Calculated properties

DFT-HSE06 run on CdZnIn4O8 (R3m), +1.6% biaxial strain in the (0001) plane, other dimensions held (remark: doubtful: two programs disagree under PBEsol) finished: energy relative to the unstrained cell = 7.486 meV/atom
PBEsol+D3(BJ) run on SnGe3Se8 (C2) finished: electron effective mass = 0.24 electron masses
DFT-HSE06 run on In2AlGaS4 (#5) (remark: doubtful: it includes the strain energy of another functional's geometry) finished: formation energy = -0.76 eV per atom
r²SCAN+D4 run on InGa3Al2P6 (P3m1) finished: hole mass (harmonic mean over directions) = 0.375 m_e
CAM-B3LYP+SOC run on HgZn3Se2Te2 (#160), -1% [1-100] uniaxial strain finished: computed smallest direct gap = 2.411 eV, energy relative to the unstrained cell = 0.567 meV/atom, uniaxial stress, positive in tension = -0.674 GPa
PET-OMat-S (machine-learned potential) run on GaAl3P3Sb (#8), -3% [010] uniaxial strain finished: energy relative to the unstrained cell = 6.642 meV/atom, uniaxial stress, positive in tension = -2.982 GPa
PET-OMat-S (machine-learned potential) run on Lu4Se3S3 (Pmc21) finished: shear modulus (Hill average) = 34.49 GPa, Young's modulus (Hill average) = 88.56 GPa, Poisson's ratio (Hill average) = 0.284, longitudinal speed of sound in a polycrystal = 3.840 km/s, transverse speed of sound in a polycrystal = 2.110 km/s, elastic Debye temperature = 249.4 K
vdW-DF run on La2Rh2Ag (P2/m), +2.4% biaxial strain in the (001) plane, other dimensions held finished: density of states within about 0.2 eV of the Fermi level = 0.574 states/eV per atom
DFT-r2SCAN run on Hf2ZnN (#166) finished: formation energy = -1.05 eV per atom
DFT-r2SCAN run on In2Al3GaAs4P2 (Cm), at 1 GPa finished: computed smallest direct gap = 1.111 eV
EAM (force field) run on W5Mo (P-3m1) finished: volume = 15.9 Å³ per atom
DFT-HSE06 run on Ti2Se (#194) finished: density of states within about 0.2 eV of the Fermi level = 0.432 states/eV per atom
rigid-ion Morse (force field) run on zinc metasilicate (#12) (remark: doubtful: it relaxed to a cell whose proportions differ from the given one's by over 8%) finished: volume = 10.8 Å³ per atom; vs lab value: ZnSiO3 (C2/c): volume = 11.05 Å³/atom (diffraction)
r²SCAN+SOC run on La4Sc (#166) finished: density of states within about 0.2 eV of the Fermi level = 1.498 states/eV per atom
DFT-r2SCAN run on CuTlSe2 (#115) finished: density = 6.868 g/cm³, mean distance to the nearest neighbour = 2.493 Å, lattice constant a = 4.199 Å, lattice constant c = 5.840 Å, mean distance from the Tl site to its 4 nearest neighbours = 2.711 Å; vs lab value: CuTlSe2 (chalcopyrite, I-42d): density = 7.11 g/cm³ (low-temperature form)
r²SCAN+rVV10 run on Co2PdSi2 (#127) finished: formation energy = -0.44 eV per atom
AM05 run on Na4BaP2 (#166) finished: hole mass (harmonic mean over directions) = 0.703 m_e
DFT-HSE06 run on KAlS2 (I-42d), on the lattice of KAlSe2 finished: computed band gap = 4.10 eV
N12 run on Ba2PbSnSe3S (Pm), +2% uniaxial strain along [001], other dimensions held finished: computed band gap = 1.34 eV
DFT-HSE06 run on YScInN3 (P3m1), -2% biaxial strain in the (0001) plane finished: computed band gap = 2.01 eV
r²SCAN+D3(BJ)-ATM run on VTa4MoC6 (#164) finished: volume = 10.6 Å³ per atom
DFT-r2SCAN run on CrAu3 (#221) finished: magnetic moment = 1.16 μB per atom
DFT-PBEsol run on BaSWO6 (#143) finished: lattice constant a = 5.393 Å, lattice constant c = 5.512 Å, density = 5.373 g/cm³, mean distance to the nearest neighbour = 1.766 Å
DFT-r2SCAN run on Pd4Zn2GaSn (P4/mmm) finished: density = 10.26 g/cm³, mean distance to the nearest neighbour = 2.668 Å, lattice constant a = 4.288 Å, lattice constant c = 6.556 Å, mean distance from the Ga site to its 8 nearest neighbours = 2.637 Å